{"compound": "PbHg4Te5", "space_group": "I-4m2", "method": "DFT (r2SCAN)", "average volume per atom [Å³ per atom]": 37.9}
{"compound": "krypton", "space_group": "P63/mmc", "method": "rVV10", "average volume per atom [Å³ per atom]": 42.3}
{"compound": "HfPd3Si5", "space_group": "Imm2", "method": "mBEEF", "average volume per atom [Å³ per atom]": 16.6}
{"compound": "C4H20B4Br2N2O6", "space_group": "P-1", "system": "at 3 GPa", "method": "r2SCAN+D3(BJ)", "average volume per atom [Å³ per atom]": 8.2}
{"compound": "Nb2Ni3Si4", "space_group": "P-3m1", "method": "DFT (r2SCAN)", "average volume per atom [Å³ per atom]": 14.3}
{"compound": "Ga2Al3BAs6", "space_group": "Cm", "system": "+1.2% biaxial strain in the (010) plane", "method": "DFT (r2SCAN)", "average volume per atom [Å³ per atom]": 21.6}
{"compound": "TiRh2Al5", "space_group": "Cm", "system": "+1.6% uniaxial strain along [001]", "method": "DFT (r2SCAN)", "average volume per atom [Å³ per atom]": 14.9}
{"compound": "Nb3Si5C8", "space_group": "P3m1", "system": "at 2 GPa", "method": "SevenNet-l3i5 (machine-learned potential)", "average volume per atom [Å³ per atom]": 11.7}
{"compound": "Cu6 Pb1 Se8 W1", "space_group": "F-43m", "method": "SG4", "average volume per atom [Å³ per atom]": 22.4}
{"compound": "Al1 As8 Bi2 Ga5 In4", "space_group": "C2", "method": "optPBE-vdW", "average volume per atom [Å³ per atom]": 28.3}
{"compound": "Al2 Ba1 Ca2 Cu2", "space_group": "R-3m", "method": "MACE-MPA-0 (machine-learned potential)", "remark": "doubtful: it relaxed to a cell whose proportions differ from the given one's by over 8%", "average volume per atom [Å³ per atom]": 26.8}
{"compound": "Mn1 O6 Re1 Sr2", "space_group": "Fm-3m", "system": "8 GPa", "method": "DFT (PBEsol)", "remark": "doubtful", "average volume per atom [Å³ per atom]": 11.3}
{"compound": "Ge1 Pd2 S6", "space_group": "C2/m", "method": "r2SCAN+D3(BJ)", "average volume per atom [Å³ per atom]": 19.2}
{"compound": "sodium orthotantalate", "space_group": "I-42m", "method": "hybrid DFT (HSE06)", "average volume per atom [Å³ per atom]": 16.1}
{"compound": "B2 RhGa", "space_group": "Pm-3m", "method": "rSCAN", "average volume per atom [Å³ per atom]": 13.5, "measured": "volume = 13.55 Å³/atom (diffraction)"}
{"compound": "ordered TiP0.5Sb0.5", "space_group": "P63/mmc", "system": "uniaxial strain ε = +2% along [11-20]", "method": "DFT (PBEsol)", "average volume per atom [Å³ per atom]": 17.6}
{"compound": "Co1 Fe1 Ge1 Ru1", "space_group": "R3m", "method": "PET-OMat-S (machine-learned potential)", "average volume per atom [Å³ per atom]": 12.8}
{"compound": "rhombohedral UCdO4", "system": "biaxial ε∥ = +1.5%, (0001) plane", "method": "mBEEF", "average volume per atom [Å³ per atom]": 12.8, "measured": "unstrained UCdO4 (Cmmm): volume = 14.09 Å³/atom (diffraction)"}
{"compound": "S5 Sn1 Te1 V2", "space_group": "P3m1", "system": "biaxial ε∥ = +0.5%, (0001) plane", "method": "vdW-DF2", "average volume per atom [Å³ per atom]": 23.1}
{"compound": "Co1 Ir1 Ta1", "space_group": "Pmm2", "method": "DFT (r2SCAN)", "average volume per atom [Å³ per atom]": 14.0}
{"compound": "SrPbMo2O8", "space_group": "I-4", "system": "-0.8% uniaxial strain along [001]", "method": "MACE-MPA-0 (machine-learned potential)", "average volume per atom [Å³ per atom]": 15.5}
{"compound": "vanadium monoselenide", "space_group": "P63/mmc", "system": "uniaxial strain ε = +1.6% along [1-100]", "method": "DFT (r2SCAN)", "remark": "not the ground state", "average volume per atom [Å³ per atom]": 19.4, "measured": "unstrained VSe (P63/mmc): volume = 16.59 Å³/atom (diffraction)"}
{"compound": "carbon disulfide", "space_group": "R-3c", "system": "1 GPa", "method": "rVV10", "average volume per atom [Å³ per atom]": 23.0}
{"compound": "As2 Mo2 P1", "space_group": "Imm2", "system": "Imm2 ordered phase, 10% dissimilar pairs", "method": "DFT (r2SCAN)", "average volume per atom [Å³ per atom]": 17.1}